Formula; Symmetry; Method; Remark; Result; measured
tetragonal MgFeAlO₄; P4₁22; hybrid DFT (HSE06); -; theoretical direct band gap 3.45 eV; -
orthorhombic CuC₂N₃; Cmcm; r²SCAN+rVV10; -; theoretical direct band gap 2.40 eV; -
monoclinic C₈H₄N₈; P2₁; hybrid DFT (HSE06); -; "theoretical direct band gap 3.91 eV; theoretical fundamental gap including spin–orbit effects 3.91 eV"; -
Zr2RuPtSb2; I-42d; hybrid DFT (HSE06); -; "theoretical direct band gap 1.86 eV; theoretical fundamental gap including spin–orbit effects 1.59 eV; theoretical direct gap Eg,dir with spin-orbit coupling included 1.76 eV"; -
K3Ho2ErSe6; C2/m; r²SCAN+rVV10; 4f levels left out; theoretical direct band gap 2.79 eV; -
monoclinic C₉H₁₄Br₂N₄; P2₁/m; hybrid DFT (HSE06); -; "theoretical direct band gap 4.32 eV; theoretical fundamental gap including spin–orbit effects 4.24 eV"; -
monoclinic LaMnTeO₆; C2/c; hybrid DFT (HSE06); -; "theoretical direct band gap 2.97 eV; theoretical fundamental gap including spin–orbit effects 2.89 eV"; -
tetragonal K₃AgSn₃Se₈; P4/nbm; hybrid DFT (HSE06); -; "theoretical direct band gap 2.08 eV; theoretical fundamental gap including spin–orbit effects 1.97 eV; theoretical direct gap Eg,dir with spin-orbit coupling included 1.98 eV"; band gap = 1.8 eV
monoclinic NaAlNpO₅; C2/c; hybrid DFT (HSE06); -; theoretical direct band gap 3.80 eV; -
monoclinic C₁₆H₁₀AuN₆NaS₆; P2₁/c; hybrid DFT (HSE06); -; "theoretical direct band gap 2.17 eV; theoretical fundamental gap including spin–orbit effects 2.16 eV; theoretical direct gap Eg,dir with spin-orbit coupling included 2.16 eV"; -
trigonal FrCrMo₂O₈; P3̄m1; hybrid DFT (HSE06); -; "theoretical direct band gap 4.35 eV; theoretical fundamental gap including spin–orbit effects 4.18 eV"; -
trigonal Np₂CmO₆; P3̄m1; hybrid DFT (HSE06); -; theoretical direct band gap 0.73 eV; -
NaLuSiO4; Pnma; hybrid DFT (HSE06); -; "theoretical direct band gap 6.20 eV; theoretical fundamental gap including spin–orbit effects 6.04 eV"; -
orthorhombic Li₂(NH₃BH₃)(BH₄)₂; Pnma; DFT (r2SCAN); -; theoretical direct band gap 7.01 eV; -
monoclinic PbPtO₄; C2/m; hybrid DFT (HSE06); -; "theoretical direct band gap 2.53 eV; theoretical fundamental gap including spin–orbit effects 2.13 eV; theoretical direct gap Eg,dir with spin-orbit coupling included 2.50 eV"; -
monoclinic K₃IBrCl; P2₁/m; r²SCAN+rVV10; -; "theoretical direct band gap 4.62 eV; theoretical fundamental gap including spin–orbit effects 4.43 eV"; -
cubic Fr₂IrCl₆; Fm3̄m; r²SCAN+rVV10; -; theoretical direct band gap 0.11 eV; -
trigonal KDyMgBr₆; P3̄1c; hybrid DFT (HSE06); 4f levels left out; theoretical direct band gap 5.61 eV; -
triclinic WTeCl₉; P1̄; hybrid DFT (HSE06); -; theoretical direct band gap 1.22 eV; -
triclinic C₇H₁₁Cl₃O; P1̄; hybrid DFT (HSE06); -; "theoretical direct band gap 5.02 eV; theoretical fundamental gap including spin–orbit effects 4.99 eV"; -
hexagonal Rb₂HfGe₃O₉; P6₃/m; DFT (r2SCAN); -; "theoretical direct band gap 4.56 eV; theoretical fundamental gap including spin–orbit effects 4.41 eV"; -
Ca3Fe3N5; P-1; hybrid DFT (HSE06); -; theoretical direct band gap 2.16 eV; -
hexagonal BaF₂; P6̄2m; DFT (r2SCAN); -; theoretical direct band gap 7.08 eV; BaF2 (Fm-3m): smallest direct gap = 11.0 eV (far-UV reflectance)
triclinic Sb₂S₆O₂₁; P1̄; hybrid DFT (HSE06); -; "theoretical direct band gap 6.06 eV; theoretical fundamental gap including spin–orbit effects 5.80 eV; theoretical direct gap Eg,dir with spin-orbit coupling included 5.86 eV"; -
triclinic C₁₂H₁₇Cl₂NO₄; P1̄; hybrid DFT (HSE06); -; "theoretical direct band gap 2.17 eV; theoretical fundamental gap including spin–orbit effects 2.14 eV"; -
rhombohedral Li₂AgScF₆; R3; hybrid DFT (HSE06); -; "theoretical direct band gap 5.56 eV; theoretical fundamental gap including spin–orbit effects 5.27 eV; theoretical direct gap Eg,dir with spin-orbit coupling included 5.43 eV"; -
trigonal AgNiAlF₆; P3̄1c; hybrid DFT (HSE06); -; theoretical direct band gap 4.90 eV; -
C10H18N2O8Zn; P21/c; hybrid DFT (HSE06); -; "theoretical direct band gap 4.60 eV; theoretical fundamental gap including spin–orbit effects 4.60 eV"; -
triclinic RbTiSeS₂; P1̄; r²SCAN+rVV10; -; theoretical direct band gap 0.95 eV; -
orthorhombic Rb₂HfH₆; Ama2; hybrid DFT (HSE06); -; "theoretical direct band gap 4.05 eV; theoretical fundamental gap including spin–orbit effects 4.04 eV; theoretical direct gap Eg,dir with spin-orbit coupling included 4.04 eV"; -
monoclinic HgC₄N₂H₄Cl₂; C2/m; hybrid DFT (HSE06); -; "theoretical direct band gap 3.75 eV; theoretical fundamental gap including spin–orbit effects 3.45 eV; theoretical direct gap Eg,dir with spin-orbit coupling included 3.71 eV"; -
monoclinic K₂AcNpSe₄; P2/m; hybrid DFT (HSE06); -; theoretical direct band gap 2.09 eV; -